Computed values

Formula & Space group & Case & Functional & Remark & Result & measured \\
\hline
TaNbO5 & Pmc21 & uniaxial ε_[010] = +1.5%, ε⊥ = 0 & PBE & doubtful & hole effective mass (harmonic mean over directions) 5.186 m_e & - \\
ordered CdW0.5Mo0.5O4 & P2 & +1.2% uniaxial deformation along [001] & PBEsol & - & calculated band-gap energy 2.47 eV & - \\
ordered Sn0.375Si0.625 & P-43m & +1.2% uniaxial deformation along [111] & MACE-MPA-0 (machine-learned potential) & without LO-TO splitting & highest-frequency Γ mode without LO–TO splitting 364 cm-1 & - \\
ordered Hf0.5Ti0.5VO4 & Imm2 & - & PW91 & - & net magnetic moment μ 0.17 μB/atom & - \\
InAl2N3 & Cmc21 & -0.75% uniaxial deformation along [001] & PBEsol & - & electron effective mass 0.23 m_e & - \\
pyrite-type ruthenia & - & - & MACE-MPA-0 (machine-learned potential) & - & average volume per atom 10.0 Å³ per atom & RuO2 (P42/mnm): volume = 10.46 Å³/atom (diffraction) \\
AgAl5Se8 & F-43m & - & WC & doubtful: the gap is so narrow that the bands may be inverted & electron effective mass 0.08 m_e & - \\
Ca2TiSnO6 & P4/mmm & fixed Sr2TiSnO6 cell & PBE0 & - & calculated direct gap Eg,dir 4.638 eV & - \\
ordered ZrNCl0.5Br0.5 & Pmm2 & - & PBE+D3(BJ) & - & total (electronic + ionic) dielectric constant 17.2 & - \\
ordered Hf0.5Ti0.5SiO4 & Pmmm & - & PBEsol & - & electron effective mass 0.81 m_e & - \\
CdFeTe2 & P-4m2 & - & PBE & - & D_calc 5.587 g cm⁻³; ⟨dNN⟩ 2.679 Å; length of lattice vector a 4.468 Å; c lattice constant 6.306 Å; average Fe-site bond length (4 nearest neighbors) 2.617 Å & - \\
GeBi2P2I2 & R-3m & fixed GeBi2As2I2 cell & r2SCAN+rVV10 & - & calculated direct gap Eg,dir 0.233 eV & - \\
HfPtS2Te2 & Pm & - & rev-vdW-DF2 & - & average DOS within approximately ±0.2 eV of the Fermi level 0.188 states/eV per atom & - \\
Sn2TiS6 & - & sheet & PBEsol & - & VBM depth below vacuum 6.66 eV & - \\
HSe & P41212 & - & r2SCAN+D3(BJ) & - & D_calc 3.644 g cm⁻³; ⟨dNN⟩ 1.484 Å; length of lattice vector a 4.480 Å; c lattice constant 14.53 Å; average distance from the Se site to the atoms in its nearest-neighbour shell 1.484 Å & - \\
InB7N8 & Imm2 & - & vdW-DF & doubtful: it includes the strain energy of another functional's geometry & ΔHf -0.61 eV per atom & - \\
rh-diindium trioxide & - & - & PBE & - & polycrystalline shear modulus in the Voigt-Reuss-Hill approximation 59.31 GPa; VRH Young's modulus 157.2 GPa; c11 257.3 GPa; c12 133.0 GPa; c13 98.89 GPa & In2O3 (phase not stated): Young's modulus = 160.03 GPa (film, 298 K, crystallised by plasma bombardment at -800 V bias, on glass, 30 nm indentation depth, nanoindentation) \\
KYMo2O6 & P-6m2 & - & PBE & - & calculated band-gap energy 0.00 eV & - \\
BeZn3Te4 & Cm & Cm-ordered, unlike-pair fraction 46% & PBEsol & doubtful: it includes the strain energy of another functional's geometry & energy difference ΔE with respect to the Cm arrangement having 42% dissimilar-atom pairs -2.595 meV atom⁻¹ & - \\
Al4Bi2AsSb & P-42m & - & LDA & - & lowest zone-center optical phonon frequency (negative if imaginary) 49.40 cm-1 & - \\
hexavanadium tridecaoxide & C2/m & ε_biax = -1.5% in the (001) plane & PBE & - & length of lattice vector a 11.76 Å; b 3.625 Å; c lattice constant 10.43 Å; D_calc 3.902 g cm⁻³; ⟨dNN⟩ 1.750 Å; minimum distance from O to its nearest neighbors 1.641 Å & V6O13 (C2/m): a = 11.922, b = 3.68, c = 10.138 Å (on the paper's own axes); unstrained V6O13 (monoclinic, C2/m): density = 3.9 g/cm³ \\
Al3As2Sb & Cm & - & PBE+D4 & - & electron effective mass 0.11 m_e & - \\
gray antimony (Sb) & - & at 2 GPa & PBE & without LO-TO splitting & highest-frequency Γ mode without LO–TO splitting 140 cm-1 & Sb (A7 (Sb-I), R-3m) at ambient pressure: highest zone-centre phonon = 149.8 cm⁻¹ (300 K, Raman spectroscopy) \\
Li4Co3OF8 & Cm & +2% biaxial strain in the (100) plane, other dimensions held & PBEsol & - & largest single-site spin moment (m_max) 2.544 μ_B; E(ε) − E(0) 4.670 meV atom⁻¹; mean in-plane normal stress in the tension-positive convention 3.833 GPa & - \\
NaPSeTe & P3m1 & at 3 GPa & rSCAN & - & average volume per atom 29.0 Å³ per atom & - \\
ordered Ba0.5Ca0.5CO3 & R-3m & - & HSE06@PBE & - & calculated direct gap Eg,dir 6.108 eV & - \\
ordered Ba0.5Sr0.5In2P2 & P-3m1 & - & RPBE & doubtful: it includes the strain energy of another functional's geometry & ΔHf -0.64 eV per atom & - \\
ordered InGa0.5Al0.5S3 & P-6m2 & - & MACE-MPA-0 (machine-learned potential) & - & average volume per atom 21.2 Å³ per atom & - \\
titanium(IV) carbide & P3m1 & - & HSE06 & doubtful: the gap is so narrow that the bands may be crossed or inverted & calculated band-gap energy 0.11 eV & - \\
ordered Ge0.125Si0.875 & Pmm2 & - & r2SCAN & without LO-TO splitting & highest-frequency Γ mode without LO–TO splitting 510 cm-1 & - \\
In2GaAlO6 & R3 & - & PBE & doubtful: it includes the strain energy of another functional's geometry & ΔHf -1.89 eV per atom & - \\
Ta3WHfC5 & Imm2 & - & SCAN & - & average DOS within approximately ±0.2 eV of the Fermi level 0.316 states/eV per atom & - \\